| Crystal | Space group | Case | Theory | Remark | Result | experimental value |
|---|---|---|---|---|---|---|
| Li7Zn10Al3 | R3 | - | r2SCAN | - | ρ 4.63 g/cm^3; crystal binding energy relative to isolated atoms 1.94 eV atom⁻¹; density of states at the Fermi energy 0.31 per eV per atom | - |
| MnCrVO4 | Imma | - | r2SCAN | - | magnetic moment 0.4 μ_B/atom | - |
| RbVF4 | P4/mbm | - | r2SCAN+U | - | ΔE_f -3.2 eV atom⁻¹ | - |
| AgCoF5 | C2/c | - | r2SCAN+U | - | cell volume per atom 14 Å³ per atom | volume = 13.41 Å³/atom (293 K, diffraction) |
| Rb3P7 (trirubidium heptaphosphide) | R3c | - | HSE06 | - | ΔE_f -0.5 eV atom⁻¹ | - |
| ReNClF5 | P21/m | - | r2SCAN+rVV10 | - | E_latt 90.6 kJ mol⁻¹ | - |
| ReMn7N2 | P4/mmm | - | r2SCAN | - | magnetic moment 0.8 μ_B/atom | - |
| KBS3 | P21/c | - | r2SCAN | - | compression modulus 20 GPa | - |
| KH2PO4 (potassium dihydrogen phosphate) | Cc | - | r2SCAN+rVV10 | - | calculated minimum direct band gap 6.23 eV | KH2PO4 (I-42d): optical gap = 7.0 eV (approximate one-photon absorption edge) |
| NiO (nickel oxide) | R-3m | - | r2SCAN+U | - | magnetic moment 0.0 μ_B/atom | - |
| β-silver selenide | - | - | r2SCAN+rVV10 | - | calculated E_g 0.0 eV | band gap = 0.08 eV (293 K) |
| LiLaAs | P63/mmc | - | r2SCAN | - | magnetic moment 0.2 μ_B/atom | - |
| H2Si3O5 | I-4 | - | PBE | - | ΔE_f -2.1 eV atom⁻¹ | - |
| CsCrF4 | P-62m | - | r2SCAN | - | ρ 4.20 g/cm^3; E_compound − E_competing phases -24 meV atom⁻¹; crystal binding energy relative to isolated atoms 4.44 eV atom⁻¹ | - |
| Ca3In2Te4 | P-3m1 | - | a fit to the RPA's screening (on r2SCAN's bands) | - | range-separation parameter μ 1.15 Å⁻¹ | - |
| Mn2O(SO4) | I41/amd | - | r2SCAN+U | - | magnetic energy difference ΔE = E_other − E_FM (lowest-energy other order) -64 meV per magnetic atom | - |
| Hg2NiPd3S6 | P-3m1 | - | r2SCAN+rVV10 | - | cell volume per atom 18 Å³ per atom | - |
| ZnNi3GaRuO8 | R3m | - | r2SCAN+U | - | ΔE_f -1.5 eV atom⁻¹ | - |
| KTaN2 | P63/mmc | - | r2SCAN | - | ρ 7.54 g/cm^3; E_compound − E_competing phases 101 meV atom⁻¹; crystal binding energy relative to isolated atoms 5.61 eV atom⁻¹ | - |
| CrWF6 | C2/m | - | PBE with spin-orbit coupling in second variation | - | magnetocrystalline anisotropy constant K (PBE) 7.19 MJ/m³; MAE per magnetic atom (PBE) 2.503 meV; PBE orbital magnetic moment of the most magnetic atom -0.013 Bohr magnetons | - |
| LiUOsO6 | P-31c | - | r2SCAN+U | - | ΔE_f -2.2 eV atom⁻¹ | - |
| MgMo2O7 (magnesium dimolybdate) | P42/m | - | r2SCAN | - | ρ 1.53 g/cm^3; E_compound − E_competing phases 121 meV atom⁻¹; crystal binding energy relative to isolated atoms 5.49 eV atom⁻¹ | - |
| Li3Fe(PO4)2 | C2/m | - | r2SCAN+U+V (U and V by linear response) | - | largest atomic magnetic moment from r²SCAN+U+V 4.09 Bohr magnetons | - |
| Ho2LuAlS6 | R3 | - | HSE06 | 4f levels left out | calculated E_g 3.0 eV | - |
| CaFeC2 | Amm2 | - | r2SCAN | - | ρ 3.79 g/cm^3; crystal binding energy relative to isolated atoms 5.56 eV atom⁻¹ | - |
| AcPtAl | P4/nmm | compare: elements | PBE | - | DFT-PBE atomic volume 24.38 Å³ per atom; PBE formation energy -0.947 eV atom⁻¹ | - |
| CsVO2S | Pbcm | - | PBE | - | calculated minimum direct band gap 1.91 eV | - |
| MnOsO4 | P21/c | - | r2SCAN+U | - | largest local moment 3.65 Bohr magnetons; μ_0M_s 0.56 T; absolute value of the spin polarization at E_F 38 %; magnetic energy difference ΔE = E_other − E_FM (lowest-energy other order) 30 meV per magnetic atom | - |
| Eu2LuBe2Si4 | Amm2 | - | r2SCAN | - | magnetic moment 1.6 μ_B/atom | - |
| UGeP | P4/nmm | - | r2SCAN | - | ρ 9.33 g/cm^3; E_compound − E_competing phases 141 meV atom⁻¹; crystal binding energy relative to isolated atoms 5.00 eV atom⁻¹; density of states at the Fermi energy 0.84 per eV per atom | - |
| Sr5Cu2F12 | P4/mmm | - | r2SCAN+rVV10 | - | ΔE_f -3.6 eV atom⁻¹ | - |
| Zr2Re3Co | R-3m | - | r2SCAN | - | ΔE_f -0.4 eV atom⁻¹ | - |